DFT results

HfTi₂VO₈ (space group Cmm2), Bi_Ti center (site 2 of 2), substituted fraction x = 1/4 by r2SCAN => lattice parameter a 7.074 angstrom, b 6.581 angstrom, c 6.153 angstrom, mean dopant-site bond length (CN = 6) 2.291 angstrom, ΔV/V (per-atom volumes) 10.59 %
Ag₂CuAl₂, (001) surface slab, film thickness ca. 9 Å, Miller indices {110} in the underlying tetragonal lattice, Au substitution at the outermost Ag positions by optB88-vdW => mean density of states in a window of roughly ±0.2 eV centred on E_F 0.312 states/eV per atom
CdZnSeTe (space group R3m), In_Zn center, substituted fraction x = 1/7 by r2SCAN (remark: doubtful) => energy of substitution 1.13 eV
GaAl₂PAs₂ (space group P3m1) by PBEsol => ΔE_f -0.43 eV per atom
AlInO₃ (space group P6₃/mmc), (101̄0) face, 11.3-Å-thick slab by optB88-vdW => CBM depth below vacuum 4.58 eV
GaAl₃As₄ (space group P3̄m1), (112̄0) face, 5.6-Å-thick slab by r2SCAN => VBM depth below vacuum 5.28 eV
WC-type VN (space group P-6m2), (11-20) surface, 6.9 Å film by PBE => electron work function 4.09 eV; vs expt.: VN (Fm-3m): work function 3.56 eV
Al₂PAs (space group R3m), Mg_Al center (next to 3 As and 1 P), +0.5% biaxial strain in the (0001) plane (cubic {111}), 1 in 14 substituted by MS2 (remark: doubtful: it includes the strain energy of another functional's geometry) => energy of substitution 1.41 eV
VTaO₄ (space group Cmmm), (100) face, 9.8-Å-thick slab by PBEsol => calculated electronic band gap 0.00 eV
GaAlAsSb (space group P3m1) by HSE06 => calculated electronic band gap 1.09 eV
Mg₂ZnO₃ (space group Immm), (010) face, 4.3-Å-thick slab by PBE => VBM depth below vacuum 5.08 eV
TaW₂ (space group P3̄m1), (101̄0) face, 3.9-Å-thick slab by PBE => mean density of states in a window of roughly ±0.2 eV centred on E_F 1.202 states/eV per atom
Ga2Al5As5Sb2 (space group R3m), neutral Sb-on-As antisite (site 5 of 5), 42-atom cell, from the pure elements by PBE+D3(BJ) (remark: doubtful: it includes the strain energy of another functional's geometry) => formation energy 0.64 eV
MgCdSe2 (space group P3m1) by HSE06@PBE => calculated smallest valence-to-conduction band gap at the same k-point 2.109 eV
Fe₂CoNi (space group Cmcm), (001) face, 8.2-Å-thick slab by PBE => mean density of states in a window of roughly ±0.2 eV centred on E_F 0.904 states/eV per atom, electron spin polarization in an energy window around E_F -63.58 %, maximum atom-resolved spin moment 2.926 μB
YAl₂N₃ (space group P3̄m1) by PBE => lattice parameter a 3.105 angstrom, c 7.554 angstrom
tin(II) oxide (space group Pmn2₁), 2D form, number of layers: 1 by PBE+D3(BJ) => VBM depth below vacuum 5.39 eV; vs expt.: SnO (P4/nmm): ionisation energy 4.65 eV (film, p-type, measured in air, photoelectron spectroscopy in air)
Zr₂W₂C₃ (space group R3m), neutral Cᵢ center, periodic cell with 28 atoms by PBEsol => mean density of states in a window of roughly ±0.4 eV centred on E_F 0.352 states/eV per atom
theta-aluminum(III) oxide by revPBE => calculated widest gap in the density of states around E_F 4.438 eV, calculated energy separation between the highest filled and lowest empty states 4.438 eV; vs expt.: band gap 7.4 eV (θ)
rock-salt indium(II) telluride, (110) face, 15.6-Å-thick slab by PBE => electron work function 4.30 eV
PdSe (space group P42/m) by PBEsol => mean atomic volume 19.5 A^3/atom; vs expt.: PdSe (P42/mbc): volume 19.50 Å³/atom (153 K, diffraction)
Si5Ge7N16 (space group P1) by PBE => lattice parameter a 5.858 angstrom, b 8.063 angstrom, c 8.087 angstrom
gold, (001) surface slab, ≈10 Å thick, Au → Pt substitution at the outermost Au sites by PBE => electron work function 5.79 eV
CdCl2-type cobaltous chloride, 2D form, 3 layers thick by rev-vdW-DF2 => VBM depth below vacuum 6.37 eV
In₅GaSe₆, 2D form by PBE (remark: doubtful) => CBM depth below vacuum 4.22 eV
hcp copper (space group P6₃/mmc), (0001) face, 12.3-Å-thick slab by r2SCAN => calculated electronic band gap 0.00 eV; vs expt.: bulk Cu (phase not stated): band gap 0 eV (a metal, no gap)
In3Ga2As5 (space group Cm), neutral Li interstitial, 30-atom cell by r2SCAN => largest atomic shift in the host crystal 0.102 angstrom
Zn₃O₂S (space group Imm2) by HSE06@PBE => calculated electronic band gap 1.59 eV
GeSi₅N₈ (space group Pm) by HSE06 => calculated widest gap in the density of states around E_F 5.659 eV, calculated energy separation between the highest filled and lowest empty states 5.659 eV
CdHgS₂ (space group P3m1) by Stillinger-Weber (force field) => mean atomic volume 25.0 A^3/atom
wurtzite GaP (space group P63mc) by PBE => lattice parameter a 3.880 angstrom, c 6.394 angstrom, crystallographic density D_x 4.012 g cm⁻³, avg. NN distance r_NN 2.380 angstrom, closest atom–atom distance 2.380 angstrom; vs expt.: GaP (F-43m): density 4.13 g/cm³ (theoretical density); GaP (P63mc): a = 3.842, c = 6.335 Å (nanostructure, synchrotron X-ray diffraction)
LuZrSb (space group I4/mmm), (100) face, 4.3-Å-thick slab by PBE => mean density of states in a window of roughly ±0.2 eV centred on E_F 1.532 states/eV per atom